Simulation summary

According to GGA-PBE, Co₇V₄Ge₆ [Im3̄m, no. 229] has a net magnetic moment μ of 0.29 μB per atom.
According to GGA-PBE, BiFeP [P2₁/c, no. 14] has a net magnetic moment μ of 0.00 μB per atom.
At the PW91 level, BaCoPtAs2 [I-4m2] (remark: not the ground state) shows a net magnetic moment μ of 0.27 μB per atom.
At the WC level, LiNiO2 [C2/m] shows a net magnetic moment μ of 0.25 μB per atom.
At the GGA-PBE level, NiMn₂Ca [C2/m, no. 12] shows a net magnetic moment μ of 0.00 μB per atom.
According to r²SCAN, V₂BaLiO₆ [P4/mmm, no. 123] has a net magnetic moment μ of 0.10 μB per atom.
At the GGA-PBE level, ilmenite NiTiO3 [R-3] (-2.4% biaxial strain in the (0001) plane) shows a net magnetic moment μ of 0.40 μB per atom. In the lab, unstrained NiTiO3 (R-3) shows a saturation moment per atom of 0.446 μB (in a saturating field, 1.5 K, pulsed-field magnetisation).
At the GGA-PBE level, RuNdO₃ [Pm3̄m, no. 221] (on the lattice of NdCoO3) (remark: doubtful) shows a net magnetic moment μ of 0.56 μB per atom.